Formula	Symmetry	System	Functional	Result	experimental value
cubic Pt3 Rh1 Sc4	Im-3m	-	r²SCAN	density ρ 10.33 g cm⁻³; energy above the lowest-energy combination of other phases 20 meV atom⁻¹; E_coh per atom 6.05 eV/atom; total DOS at the Fermi energy 0.53 per eV per atom	-
rhombohedral Ge3 O12 W2	R-3c	-	r²SCAN	calculated minimum vertical gap between the valence and conduction bands 3.68 eV	-
monoclinic O7 Pb1 Ti3	P2_1/m	-	HSE06	calculated band gap E_g 3.64 eV	-
cinnabar-type HgSe	-	-	r²SCAN	bulk elastic modulus 15 GPa	HgSe (F-43m): bulk modulus = 48.3 GPa
orthorhombic Ga1 H4 N1 O4 Si1	Pna2_1	-	HSE06	calculated minimum vertical gap between the valence and conduction bands 6.02 eV	-
cubic Pb1 S2	Pa-3	-	r2SCAN+rVV10	density ρ 5.52 g cm⁻³; energy above the lowest-energy combination of other phases 73 meV atom⁻¹; E_coh per atom 3.46 eV/atom	-
hexagonal Al2 Mo1	P6_222	-	r²SCAN	formation energy from the elements -0.17 eV/atom	-
Ba2Sc2O5	P4/mmm	(210) surface	r²SCAN	specific surface energy 0.89 J/m²	-
Ca2N	Pbcn	-	r²SCAN	density ρ 2.49 g cm⁻³; energy above the lowest-energy combination of other phases 190 meV atom⁻¹; E_coh per atom 3.69 eV/atom; total DOS at the Fermi energy 0.22 per eV per atom	-
tetragonal Al1 As1 O4	I4_1md	compare: structure	LDA	V_0 (LDA) 8.80 Å^3/atom; LDA-calculated formation enthalpy ΔH_f at 0 K -2.343 eV/atom	Al1 As1 O4 (P3121): volume = 13.66 Å³/atom (diffraction), formation enthalpy = -1431.1 kJ/mol (298.15 K)
rhombohedral H1 O2 Sc1	R-3m	-	r²SCAN	formation energy from the elements -2.75 eV/atom	H1 O2 Sc1 (orthorhombic): formation enthalpy = -1093.3 kJ/mol (298 K)
tetragonal Cd1 Cu2 Se4 Si1	I-42m	-	r²SCAN	density ρ 5.41 g cm⁻³; energy above the lowest-energy combination of other phases -3 meV atom⁻¹; E_coh per atom 3.43 eV/atom	-